Calculations on Li₅BCH₂ [No. 187] with r2SCAN yield a minimum plasma energy ħω_p over all directions of 0.61 eV, a max. eigenvalue of the ωp tensor of 4.89 eV, a Fermi velocity (RMS average) of 7.14 10⁵ m/s, an electron mean free path–resistivity product λρ_0 of 22.9 10⁻¹⁶ Ω m², a ρ0λ along the optimal transport axis of 15.3 10⁻¹⁶ Ω m² and a current spin polarisation (positive for majority spin) of 0.0 %.

With optB86b-vdW, we obtain for indium sulfide bromide (InSBr) [No. 160] a calculated VBM–CBM gap of 1.96 eV.

Calculations on silver indium telluride (AgInTe₂) [No. 115] with r2SCAN yield an ε∞ (r2SCAN) of 10.40. As measured, AgInTe2 (I-42d) has an electronic permittivity of 6.48 (300 K, E perpendicular to [111]).

With r2SCAN, we obtain for Ba3Ga3Si2AsO14 [P321] a piezoelectric d coefficient for hydrostatic loading of 0.0 pC/N, a highest piezoelectric charge constant in shear of 10.7 pC/N and a largest squared coupling factor of the thickness-shear mode of 5.2 %.

With r2SCAN, we obtain for Y₂TeF₄ [No. 166] a ρ of 5.84 g/cm3, an energy relative to competing phases of 51 meV atom⁻¹ and a cohesive energy of 5.78 eV atom⁻¹.

With LDA, we obtain for CsCl-type ThBi a ΔHf of -0.61 eV atom⁻¹.

Calculations on lithium aluminum disulfide (LiAlS₂) [No. 122] with r2SCAN yield a ΔHf of -1.48 eV atom⁻¹.

With r2SCAN+rVV10, we obtain for CsAgTe [No. 194] a CBM effective mass of 0.13 mₑ.

With the Bethe-Salpeter equation (on r2SCAN's bands), we obtain for aluminum thiophosphate (AlPS₄) [No. 16] a total oscillator strength per unit volume of the lowest-energy bright exciton of 0.32 per nm³, a singlet–triplet exchange splitting of the lowest exciton of 318.5 meV, a BSE binding energy of the lowest singlet exciton of 1.203 eV and an E(first bright exciton) − E(S1) of 818 meV.

With r2SCAN+rVV10, harmonic, we obtain for KNa2AgBr4 [I-4m2] (element: Ag) a min. optical phonon freq. at Γ (DFT-r2SCAN, neg. if imag.) of 26 cm⁻¹, a highest Γ-point phonon frequency without LO-TO splitting (r2SCAN) of 206 cm⁻¹, a DFT (r2SCAN) frequency of the lowest-lying period-doubling lattice mode (imaginary taken as negative) of 19 cm⁻¹, a r2SCAN most negative phonon frequency (0 if no imaginary modes) of 0 cm⁻¹, a maximum phonon frequency (r2SCAN) of 225 cm⁻¹ and an average phonon frequency (r2SCAN) of 99 cm⁻¹.

With r2SCAN, we obtain for Ta₂NbN₃S₃ [No. 59] a cell volume per atom of 18.0 Å3/atom.

Calculations on Sc₂Ta₄O₂Se₁₁ [No. 2] with r2SCAN+rVV10 yield a magnetic moment of 0.00 μ_B/atom.

Calculations on Tl2AgCuI4 [I-42m] with r2SCAN+rVV10 (remark: without LO-TO splitting) yield a maximum zone-center phonon frequency (no LO-TO splitting) of 146 cm⁻¹.

Calculations on BaCuTe2 [P4/nmm] with LDA yield a ΔHf of -0.88 eV atom⁻¹.

Calculations on LiYNiSn [F-43m] with r2SCAN+rVV10 yield a ρ of 6.61 g/cm3, an energy relative to competing phases of -6 meV atom⁻¹ and a cohesive energy of 4.21 eV atom⁻¹.

With r2SCAN+rVV10, we obtain for Sc₂Mo₃Si₃ [No. 87] a ρ of 6.14 g/cm3, an energy relative to competing phases of 108 meV atom⁻¹, a cohesive energy of 5.68 eV atom⁻¹ and a D(EF) of 0.53 per eV per atom.

With r2SCAN+rVV10, we obtain for TlSrPS₄ [No. 11] a frequency of the lowest-lying optic mode at the zone centre of 29 cm⁻¹, a highest zone-centre vibrational frequency including the LO shift of 592 cm⁻¹ and a lowest principal value of static εr of 7.52.

With an independent-particle absorption spectrum (r2SCAN+rVV10, shifted to HSE06's gap), we obtain for AuSbO₄ [No. 65] a birefringence at 589 nm of 0.491, a real refractive index (589 nm) of 2.21 and a calculated offset of the absorption edge above Eg of 0.39 eV.

With r2SCAN+rVV10, we obtain for KSn3As3 [Pnma] a magnetic moment of 0.00 μ_B/atom.

Calculations on copper indium selenophosphate (CuInP₂Se₆) [No. 146] with HSE06+D3 yield a ΔHf of -0.30 eV atom⁻¹.

Calculations on Ba₂TlSn [No. 123] with r2SCAN yield a ΔHf of -0.59 eV atom⁻¹.

Calculations on NH₄Ga(HPO₃)₂ [No. 173] with r2SCAN yield a ΔHf of -1.42 eV atom⁻¹.

Calculations on NaAu₃S₂ [No. 164] with r2SCAN+rVV10 yield a magnetic moment of 0.00 μ_B/atom.

Calculations on lithium digermanate (Li₂Ge₂O₅) [No. 37] with r2SCAN yield a piezoelectric d coefficient for hydrostatic loading of 1.0 pC/N, an algebraically smallest principal piezoelectric strain constant under a polar-axis field of -6.0 pC/N, a highest piezoelectric charge constant in shear of 11.2 pC/N and a largest squared coupling factor of the thickness-shear mode of 8.8 %.

With HSE06, we obtain for sodium bismuth sulfide (NaBiS₂) [No. 166] a calculated VBM–CBM gap of 2.12 eV. Measurements on NaBiS2 (alloy, Fm-3m) find a band gap of 1.4 eV (nanostructure, optical absorption).

With r2SCAN+rVV10, we obtain for PbSb₂Te₄ [No. 166] a static dielectric constant ε0 of 156.9.

With r2SCAN, we obtain for NiHgIn₄ [No. 65] a magnetic moment of 0.00 μ_B/atom.

With PBEsol, we obtain for BeSnF₄ [No. 31] a magnetic moment of 0.00 μ_B/atom.

With PBEsol, we obtain for Li₂Pd [No. 139] a cell volume per atom of 13.7 Å3/atom. As measured, Li2Pd (P6/mmm) has a volume of 14.02 Å³/atom (diffraction).

With HSE06+D3, we obtain for half-Heusler ScPtSb [No. 216] a calculated VBM–CBM gap of 1.02 eV.

With r2SCAN+rVV10, we obtain for BaCuBr₃ [No. 9] a ΔHf of -1.62 eV atom⁻¹.

With r2SCAN, we obtain for KNaPO₃F [No. 11] a ρ of 2.50 g/cm3 and a cohesive energy of 4.65 eV atom⁻¹.